First-principles data

We ran HSE06 on Pb5Ta4O15 (space group C2) and found that its volume is 13.9 Å³ per atom. When LaI2F (space group P63/mmc) is calculated with r²SCAN+D4, the volume is 31.8 Å³ per atom. When Hf2NCl2 (space group R-3m) is calculated with r²SCAN+rVV10, the volume is 17.3 Å³ per atom. When Hf3Zr3ReBi2 intermetallic (space group P-62m) is calculated with r²SCAN, the volume is 22.5 Å³ per atom. When KBi intermetallic (space group Cmcm) is calculated with r²SCAN+rVV10, the volume is 40.6 Å³ per atom. We ran PBE0 on RbK3Nb3SbO12 (space group R-3m) and found that its volume is 14.7 Å³ per atom. When Li3YBi2Se2S4 (space group P-3m1) is calculated with r²SCAN+D4, the volume is 21.7 Å³ per atom. We ran r²SCAN on CaNi2GeP (space group I4mm) and found that its volume is 15.2 Å³ per atom. We ran PBEsol on Cr2IrB2 (space group P4/mbm) and found that its volume is 9.7 Å³ per atom. We ran r²SCAN+rVV10 on KCdPS4 (space group I-4) and found that its volume is 24.2 Å³ per atom. We ran r²SCAN+rVV10 on LiCaLaN2 (space group P3m1) and found that its volume is 15.8 Å³ per atom. In experiments on ZrO2 (P21/c), the volume is 11.70 Å³/atom (diffraction). We ran r²SCAN on rutile-type ZrO2 (space group P42/mnm) and found that its volume is 12.9 Å³ per atom. We ran rev-vdW-DF2 on Sr2BiInO6 (strontium bismuth indium oxide) (space group R-3) and found that its volume is 14.5 Å³ per atom. We ran r²SCAN on NaSiB3 (space group R-3m) and found that its volume is 11.8 Å³ per atom. When GdThIr2H4 (gadolinium thorium iridium hydride) (space group Amm2) is calculated with r²SCAN, the volume is 13.1 Å³ per atom. When AuSe6Cl2 (space group P-1) is calculated with rev-vdW-DF2, the volume is 25.2 Å³ per atom.